| compound | space group | case | functional | remark | atomic volume [Å^3/atom] | expt. |
|---|---|---|---|---|---|---|
| FeH6Mg2 | Fm-3m | - | DFT-LDA | - | 6.9 | volume 7.38 Å³/atom (diffraction) |
| HfN2Ta2Ti | Pm | - | HSEsol | - | 13.1 | - |
| As4GeHg2Sn | I-4 | - | r2SCAN meta-GGA | - | 26.9 | - |
| SrCaMgSe3 | C2/c | - | PET-OMat-S (machine-learned potential) | - | 26.3 | - |
| Br6PbRbTl | P312 | under biaxial strain of -0.75% in the (11-20) plane | r2SCAN meta-GGA | - | 40.2 | - |
| SrAgZn2Sn | Imm2 | - | r2SCAN meta-GGA | - | 22.6 | - |
| CsKCdO2 | C2/m | - | r²SCAN+rVV10 | - | 21.2 | - |
| Ba2GeSe4 | P21/m | - | DFT-LDA | - | 28.9 | volume 30.72 Å³/atom (diffraction) |
| AlGa4InSb6 | P3m1 | -1.5% uniaxial strain parallel to [11-20] | SOGGA | - | 29.2 | - |
| CuInPd | C2/m | - | SG4 | - | 15.4 | - |
| AgPtTi2 | P4/mmm | - | EAM (force field) | - | 16.8 | - |
| CN3Nb4 | Pmm2 | - | r2SCAN meta-GGA | - | 11.0 | - |
| Cd8Se5Te3 | P3m1 | - | PET-OMAD-S (machine-learned potential) | - | 30.4 | - |
| Ba2OS3Ti | Immm | - | optB88-vdW | - | 22.8 | - |
| AgCuPtSb | F-43m | - | SevenNet-0 (machine-learned potential) | - | 17.2 | - |
| Ca6In3Ni2Pd | Cmmm | - | PET-OMat-S (machine-learned potential) | doubtful: it relaxed to a cell whose proportions differ from the given one's by over 8% | 24.7 | - |
| GaAl2N3 | P3m1 | -2% uniaxial strain along [0001] | MACE-MPA-0 (machine-learned potential) | - | 10.9 | - |
| Co5NiPt3 | P31m | - | r2SCAN meta-GGA | - | 12.6 | - |
| Al5AsSb4 | R3m | pressure: 1.5 GPa | DFT (PBEsol) | - | 27.3 | - |
| Cu4TiTe4 | I-42m | - | r2SCAN meta-GGA | - | 23.8 | - |
| YHfRuAg | P4mm | - | PET-MAD-S 1.6 (machine-learned potential) | - | 20.1 | - |
| Co4Ge3Nb2SiTa2 | I-42m | - | PET-OMat-S (machine-learned potential) | - | 15.4 | - |
| AgAuCs2Te2 | Amm2 | - | r2SCAN meta-GGA | - | 37.3 | - |
| beta1-AlCu3 | Fm-3m | +1% uniaxial strain parallel to [001] | HSE06 hybrid DFT | - | 12.5 | - |